Simulation summary

DFT (r2SCAN) run on LaPdAuIn (R3m), Ni substituting for Au, 1 in 8 finished: lattice constant a = 4.735 Å, lattice constant c = 13.94 Å, mean distance from the doped site to its 10 nearest neighbours = 2.906 Å, change in volume per atom = -2.645 %
DFT (r2SCAN) run on (11-20)-oriented trigonal InBP2 surface (P3m1), 9.0 Å thick layer finished: surface energy = -0.12 J/m2
DFT (r2SCAN) run on monoclinic Pt2BaSb2 (C2/m), neutral Sb-site vacancy (V_Sb) (4-fold site), 40-atom simulation cell, with respect to the elemental phases (remark: doubtful) finished: formation energy = 1.19 eV
DFT (r2SCAN) run on TiNi (Immm) finished: lattice constant a = 3.150 Å, lattice constant b = 3.883 Å, lattice constant c = 13.37 Å, density = 6.491 g/cm³, mean distance to the nearest neighbour = 2.454 Å, mean distance from Ni to its 11 nearest neighbours = 2.658 Å [measured: TiNi (austenite, Pm-3m): density 6.45 g/cm³]
r2SCAN+D3(BJ) run on HfTe5 (Cm), sheet, 2 layers finished: calculated band gap = 0.44 eV [measured: bulk HfTe5 (Cmcm): band gap 0.03 eV (single crystal, 185 K, ARPES)]
DFT (r2SCAN) run on tetragonal AuSr8As5 (I-4), neutral As self-interstitial (As_i), 28-atom simulation cell finished: largest shift of a host atom = 2.025 Å
DFT-PBEsol run on InSn5GaBi (P4/mmm) finished: formation energy = 0.03 eV/atom
SevenNet-0 (machine-learned potential) run on (010)-oriented orthorhombic Pb2CaTe3 surface (Immm), 16.0 Å thick layer finished: surface energy = 0.18 J/m2
DFT (LDA) run on monoclinic Ga5InMg6 (C2/m), neutral Ga self-interstitial (Ga_i), 24-atom simulation cell finished: density of states within about 0.4 eV of the Fermi level = 0.348 states/eV per atom
SCAN+rVV10 run on (010)-oriented orthorhombic SnAg2RaS4 surface (I222), 3.6 Å thick layer (remark: doubtful: it includes the strain energy of another functional's geometry) finished: surface energy = 0.37 J/m2
DFT (r2SCAN) run on tetragonal Co2CaSiP (I4mm), Rh on the Co site (Rh_Co), 1/10 substitution finished: substitution energy = -0.75 eV
rVV10 run on monoclinic Ti2Hf2Se7Te (Pm) finished: volume = 24.9 Å³/atom
DFT (LDA) run on (001)-oriented monoclinic Sc2YTe4 surface (C2/m), 19.2 Å thick layer finished: work function = 4.86 eV
hybrid DFT (HSE06) run on MgGaAlSeS2Te (P1) finished: volume = 25.5 Å³/atom
MACE-MPA-0 (machine-learned potential) run on CsNaCuP (P21/m) finished: volume = 28.7 Å³/atom
DFT-PBEsol run on (001)-oriented tetragonal Rh2Ru surface (I4/mmm), 17.0 Å thick layer finished: density of states within about 0.2 eV of the Fermi level = 1.091 states/eV per atom
DFT (r2SCAN) run on ramsdellite titanium dioxide (Pnma), Mn on the Ti site (Mn_Ti), 1/16 substitution finished: substitution energy = 4.01 eV
r2SCAN+D3(BJ) run on trigonal RuLi2Br6 (P-31m), isolated sheet, 2-layer stack (remark: doubtful: the run may have ended in a false, metastable or unconverged electronic or spin state) finished: work function = 6.47 eV
BEEF-vdW run on trigonal CuScY (P31m) finished: density of states within about 0.4 eV of the Fermi level = 0.897 states/eV per atom
DFT-PBEsol run on triclinic Pb2Mg2Se3Te (P1), neutral Se self-interstitial (Se_i), 32-atom simulation cell, with respect to the elemental phases finished: formation energy = 0.32 eV
DFT-PBEsol run on rhombohedral CaB2GeO6 (R-3), Ga on the Ge site (Ga_Ge), 1/4 substitution finished: net spin moment of the cell = 1 μB, largest spin moment on one atom = 0.062 μB
GAM run on SnSiGe2 (Pmc21), neutral Ge-on-Si antisite (site 2 of 2), 32-atom cell, from the pure elements (remark: doubtful: it includes the strain energy of another functional's geometry) finished: formation energy = -0.13 eV
DFT-PBEsol run on (110)-oriented orthorhombic Zn2MgO3 surface (C222_1), 8.6 Å thick layer finished: surface energy = 1.76 J/m2
optPBE-vdW run on trigonal Pt2TiSSe5 (P3m1), neutral Pt-site vacancy (V_Pt) (next to 6 Se), 36-atom simulation cell finished: density of states within about 0.4 eV of the Fermi level = 0.317 states/eV per atom